transjordanite (Ni2P) was studied in DFT (PBE), where its density equals 7.330 g/cm³, its mean distance to the nearest neighbour equals 2.261 Å, its lattice constant a equals 5.884 Å, its lattice constant c equals 3.362 Å and its mean distance from the Ni site to its first shell of neighbours equals 2.470 Å. When it is measured, the density is 7.33 g/cm³ (300 K) and a = 5.865, c = 3.387 Å (hexagonal).
Within DFT (PBEsol), MgSiO3 (space group R32, no. 155) is found to have a density of 3.824 g/cm³, a mean distance to the nearest neighbour of 1.843 Å, a lattice constant a of 4.858 Å, a lattice constant c of 12.80 Å and a mean distance from the Mg site to its 3 nearest neighbours of 1.940 Å. Measurements on MgSiO3 (enstatite, Pbca) find a density of 3.21 g/cm³ (theoretical density).
Cr3Ge (space group Pm-3n) was studied in DFT (PBE), where its density equals 7.894 g/cm³, its mean distance to the nearest neighbour equals 2.358 Å, its lattice constant a equals 4.582 Å and its mean distance from the Cr site to its 14 nearest neighbours equals 2.662 Å. In experiments on it, the density is 7.68 g/cm³ (cubic, theoretical) and a = 4.631 Å (powder).
InGaSb2 (space group F-43m, no. 216) was studied in DFT (PBE), where its density equals 5.334 g/cm³, its mean distance to the nearest neighbour equals 2.752 Å and its lattice constant a equals 12.87 Å.